{"compound": "O1-NiO2", "space_group": "P-3m1", "system": "+3.38% shear strain between [11-20] and [1-100]", "method": "LDA", "remark": "doubtful", "hole eff. mass (directional harmonic avg.) [m_e]": 2.627}
{"compound": "tetragonal CaGeTe₂", "space_group": "P4/mmm", "method": "PBEsol", "remark": "doubtful", "hole eff. mass (directional harmonic avg.) [m_e]": 0.120}
{"compound": "trigonal BeCdHgSe₃", "space_group": "P3m1", "system": "-1% isotropic strain within the (0001) plane", "method": "r2SCAN", "hole eff. mass (directional harmonic avg.) [m_e]": 0.218, "E_strained − E_unstrained [meV atom⁻¹]": 1.452, "average in-plane stress (σxx + σyy)/2 (tensile > 0) [GPa]": -0.851}
{"compound": "orthorhombic Cs₂CdS₂", "space_group": "Ibam", "method": "PBEsol", "remark": "doubtful", "hole eff. mass (directional harmonic avg.) [m_e]": 1.755}
{"compound": "Cs2ZnS2", "space_group": "Ibam", "system": "on the lattice of Rb2ZnS2", "method": "PBEsol", "remark": "doubtful", "hole eff. mass (directional harmonic avg.) [m_e]": 1.741}
{"compound": "tetragonal BaCa₂AlO₄F", "space_group": "I4/mcm", "method": "r2SCAN", "hole eff. mass (directional harmonic avg.) [m_e]": 2.043}
{"compound": "InAl3SbAs3", "space_group": "P3m1", "method": "AM05", "hole eff. mass (directional harmonic avg.) [m_e]": 0.209}
{"compound": "orthorhombic Mg₂Pb₃Se₃S₂", "space_group": "Imm2", "system": "-0.75% uniaxial strain parallel to [100]", "method": "r2SCAN", "hole eff. mass (directional harmonic avg.) [m_e]": 0.305, "E_strained − E_unstrained [meV atom⁻¹]": 0.360, "uniaxial stress (tension positive) [GPa]": -0.595}
{"compound": "MgSc2S4", "space_group": "R-3m", "system": "+3.6% shear strain between [11-20] and [1-100]", "method": "rev-vdW-DF2", "hole eff. mass (directional harmonic avg.) [m_e]": 1.785, "E_strained − E_unstrained [meV atom⁻¹]": 1.374, "shear stress τ [GPa]": 0.519}
{"compound": "orthorhombic hafnium dioxide", "space_group": "Pmn2₁", "method": "TASK", "remark": "doubtful", "hole eff. mass (directional harmonic avg.) [m_e]": 2.542}
{"compound": "orthorhombic boron nitride", "space_group": "Fmm2", "method": "rev-vdW-DF2", "hole eff. mass (directional harmonic avg.) [m_e]": 0.927}
{"compound": "triclinic HfTiMo₂O₁₀", "space_group": "P-1", "system": "+2.4% uniaxial strain parallel to [001]", "method": "r²SCAN+rVV10", "remark": "doubtful", "hole eff. mass (directional harmonic avg.) [m_e]": 8.263}
{"compound": "orthorhombic Na₃NbSe₂Te₂", "space_group": "Fmm2", "method": "TM", "hole eff. mass (directional harmonic avg.) [m_e]": 0.515}
{"compound": "alpha-tetrafluoromethane", "space_group": "C2/c", "method": "r²SCAN+D4", "remark": "doubtful", "hole eff. mass (directional harmonic avg.) [m_e]": 8.351}
{"compound": "GeSn2Zn3O6", "space_group": "P4mm", "method": "rev-vdW-DF2", "hole eff. mass (directional harmonic avg.) [m_e]": 0.876}
{"compound": "rhombohedral MoH₃F₃", "space_group": "R3m", "method": "r²SCAN+rVV10", "hole eff. mass (directional harmonic avg.) [m_e]": 1.532}
{"compound": "cubic Fr₂TeCl₆", "space_group": "Fm-3m", "method": "r2SCAN", "hole eff. mass (directional harmonic avg.) [m_e]": 2.441, "median photon energy of the optical transitions [eV]": 7.275}
{"compound": "In3Al2B3P8", "space_group": "P222", "system": "+2% biaxial strain in the (010) plane", "method": "MS2", "hole eff. mass (directional harmonic avg.) [m_e]": 0.295, "E_strained − E_unstrained [meV atom⁻¹]": 7.478, "average in-plane stress (σxx + σyy)/2 (tensile > 0) [GPa]": 3.188}
{"compound": "orthorhombic BaSr₃SeTe₃", "space_group": "Amm2", "system": "+1% isotropic strain within the (010) plane", "method": "PBEsol", "hole eff. mass (directional harmonic avg.) [m_e]": 0.372, "E_strained − E_unstrained [meV atom⁻¹]": 2.029, "average in-plane stress (σxx + σyy)/2 (tensile > 0) [GPa]": 0.900}
{"compound": "trigonal ordered Cd₀.₆₂₅Hg₀.₃₇₅S", "space_group": "P3m1", "system": "+0.8% isotropic strain within the (11-20) plane", "method": "r2SCAN", "hole eff. mass (directional harmonic avg.) [m_e]": 0.314, "E_strained − E_unstrained [meV atom⁻¹]": 0.676, "average in-plane stress (σxx + σyy)/2 (tensile > 0) [GPa]": 0.618}
{"compound": "tetragonal InB₄PSb₄", "space_group": "I-4", "method": "r2SCAN", "hole eff. mass (directional harmonic avg.) [m_e]": 0.220}
{"compound": "monoclinic K₂YBiS₄", "space_group": "P2/m", "method": "mBJ", "remark": "doubtful", "hole eff. mass (directional harmonic avg.) [m_e]": 0.801}
{"compound": "monoclinic Pb₂Cd₄Se₃Te₃", "space_group": "Cm", "system": "under 1.5 GPa", "method": "r2SCAN", "hole eff. mass (directional harmonic avg.) [m_e]": 0.702}
{"compound": "rhombohedral ScTlF₆", "space_group": "R-3", "method": "r2SCAN", "remark": "doubtful", "hole eff. mass (directional harmonic avg.) [m_e]": 5.655}
{"compound": "KCd2F5", "space_group": "Immm", "method": "r2SCAN", "remark": "doubtful", "hole eff. mass (directional harmonic avg.) [m_e]": 6.881}
{"compound": "rhombohedral ScIn₃S₆", "space_group": "R32", "system": "R32 ordering, 50% unlike pairs", "method": "vdW-DF-cx", "remark": "doubtful", "hole eff. mass (directional harmonic avg.) [m_e]": 0.889}
{"compound": "monoclinic Al₂Te₂S₃", "space_group": "C2/m", "system": "with the lattice vectors of Ga₂Te₂S₃", "method": "TASK", "remark": "doubtful", "hole eff. mass (directional harmonic avg.) [m_e]": 0.317}
{"compound": "Lu6TeO12", "space_group": "R-3", "method": "r2SCAN", "hole eff. mass (directional harmonic avg.) [m_e]": 2.149, "G_Hill [GPa]": 79.54, "VRH Young's modulus [GPa]": 204.5, "elastic constant C11 [GPa]": 254.6, "elastic constant C12 [GPa]": 123.7}
{"compound": "C4H6", "space_group": "C2/m", "system": "-1.5% biaxial strain in the (001) plane", "method": "rVV10", "hole eff. mass (directional harmonic avg.) [m_e]": 1.235, "E_strained − E_unstrained [meV atom⁻¹]": 0.246, "average in-plane stress (σxx + σyy)/2 (tensile > 0) [GPa]": -0.298}
{"compound": "Ti3Si4C7", "space_group": "R3m", "system": "+1.6% biaxial strain in the (0001) plane", "method": "r2SCAN", "hole eff. mass (directional harmonic avg.) [m_e]": 0.739, "E_strained − E_unstrained [meV atom⁻¹]": 7.785, "average in-plane stress (σxx + σyy)/2 (tensile > 0) [GPa]": 6.718}
{"compound": "hexagonal tungsten disulphide", "space_group": "P-6m2", "system": "+1.5% isotropic strain within the (0001) plane", "method": "GFN1-xTB (tight binding)", "remark": "doubtful: it relaxed to a cell whose proportions differ from the given one's by over 8%", "hole eff. mass (directional harmonic avg.) [m_e]": 0.654, "E_strained − E_unstrained [meV atom⁻¹]": 5.585, "average in-plane stress (σxx + σyy)/2 (tensile > 0) [GPa]": 3.323, "lab value": "WS2 (single layer, P63/mmc): hole mass = 0.4 m_e (monolayer, film, 110 K, ARPES)"}
{"compound": "C3H9ClSn", "space_group": "P21/m", "method": "r²SCAN+D3(BJ)", "remark": "doubtful", "hole eff. mass (directional harmonic avg.) [m_e]": 3.161}